DFT results

According to r2SCAN, V5P3N in P6_3/mcm, #193 (non-spin-polarized) has a volume of 11.4 Å³/atom.
According to r2SCAN, thallium fluoride in Fm-3m, #225 has a net moment of 0.00 μB/atom.
According to r2SCAN, LiCu2P2 in I4/mmm has a volume of 14.1 Å³/atom. In the lab, it shows a volume of 14.43 Å³/atom (diffraction).
According to HSE06, lithium perchlorate in F-43m, #216 has a computed least direct gap of 7.82 eV, a density of 1.51 g/cm³ and an energy above competing phases of 108 meV/atom. Measurements on LiClO4 (orthorhombic, Pnma) find a density of 2.428 g/cm³.
At the r2SCAN+rVV10 level, vanadium pentoxide in C2/m, #12 shows a density of 3.46 g/cm³, an energy above competing phases of 35 meV/atom and a cohesive energy of 5.90 eV/atom. Experimentally, V2O5 (Pmmn) has a cohesive energy of 5.6292 eV per atom (0 K). Experimentally, V2O5 (rhombic, Pmmn) has a density of 3.357 g/cm³ (291 K).
According to r2SCAN, K2PdAs2 in Cmcm has a density of 3.79 g/cm³, an energy above competing phases of 177 meV/atom, a cohesive energy of 2.76 eV/atom and a states at Fermi level of 0.39 per eV per atom.
At the r2SCAN level, Ba2ScOsO6 in Cmcm, #63 shows a net moment of 0.00 μB/atom.
At the r2SCAN level, Zr3Ti2SiAs2 in Cmcm, #63 shows an energy of formation of -1.02 eV/atom.
At the rev-vdW-DF2 level, Zr2CuH2 in I4/mmm, #139 shows an energy of formation of -0.39 eV/atom.
At the r2SCAN level, rock-salt CaSe in Fm-3m shows an energy of formation of -2.32 eV/atom. Experiment gives it a formation enthalpy of -88 kcal/mol (298 K).
According to r2SCAN, AgCrS2 in R-3m has a net moment of 0.00 μB/atom.
According to HSE06, CsTl2O2F3 in R-3m, #166 has a computed band gap of 1.68 eV.
According to r2SCAN+rVV10, KOH·H2O in Pmm2, #25 has a density of 1.85 g/cm³, an energy above competing phases of 44 meV/atom and a cohesive energy of 3.56 eV/atom.
At the r2SCAN+rVV10 level, ZnMnSbF7 in P1, #1 shows a volume of 13.0 Å³/atom.
According to r2SCAN, Ba3IBr2F3 in P4/nmm has a volume of 26.9 Å³/atom.
According to PBE, Fe2RhGe in F-43m, #216 has an energy of formation of -0.20 eV/atom.
According to r2SCAN, Sr2Pd3Si5 in Ibam has a net moment of 0.00 μB/atom.
At the r2SCAN+rVV10 level, GeSb4Te4 in P-3m1 shows a volume of 30.9 Å³/atom.
At the r2SCAN+U level, Na3Fe5O9 in P1, #1 shows a density of 3.45 g/cm³ and an energy above competing phases of 82 meV/atom.
At the r2SCAN level, Ba3Fe2O5Te in P4/mmm, #123 shows a net moment of 0.00 μB/atom.
At the PBE level, SmRh2Sn in Fm-3m, #225 shows a density of 10.34 g/cm³ and a states at Fermi level of 1.24 per eV per atom.
At the r2SCAN+rVV10 level, InIr2Te4 in C2/m, #12 shows a net moment of 0.00 μB/atom.
At the r2SCAN+rVV10 level, BaIn2GeS6 in P1 shows a net moment of 0.00 μB/atom.
At the DD-r2SCANH level, metaboric acid in P2_12_12_1, #19 shows an excess of the least direct gap over the band gap by DD-r2SCANH of 0.00 eV.